Compound, Space group, Case, Theory, Remark, Net magnetic moment [μB/atom], measured
WMo2ReS8, P3m1, +2% biaxial strain in the (0001) plane, PBE+D3(BJ), -, 0.0, -
Gd2ZnP3, No. 62, -, PBE+U, -, 0.0, -
Nb3V3C4, No. 99, P = 2.5 GPa, GGA-PBEsol, -, 0.1, -
MnCoS, F-43m, -, LDA, -, 1.3, -
PtNi3, No. 221, same cell size and shape as MnNi3, r²SCAN, doubtful, 0.7, "unstrained PtNi3 (Cu3Au type (L1_2), ordered, Pm-3m): saturation moment per atom = 0.38 μB (annealed, ordered; extrapolated to 0 K)"
CeRuPO, No. 129, P = 20 GPa, GGA-PBEsol, doubtful, 0.0, "CeRuPO (tetragonal ZrCuSiAs type, P4/nmm) at ambient pressure: saturation moment per atom = 0.3 μB (single crystal, in a saturating field, in the basal plane, magnetization)"
CrSnTe3, No. 148, -, LDA (VWN), -, 0.6, -
tetragonal PbVO3, -, -, r²SCAN+rVV10, -, 0.2, -
SrMnCoAs2, No. 119, ε_biax = -0.8% in the (001) plane, GGA-PBEsol, doubtful, 0.3, -
L10 NiFe, -, -0.8% [001] uniaxial strain, GGA-PBE, -, 1.6, "unstrained Fe0.5Ni0.5 (alloy, Fm-3m): saturation moment per atom = 1.65 μB (magnetisation)"
NaCr4Mn3O12, No. 204, -, PBE+U, -, 1.1, -
Fe2PtNi2, R-3m, on the lattice of Fe2CoNi2, GGA-PBEsol, -, 1.3, -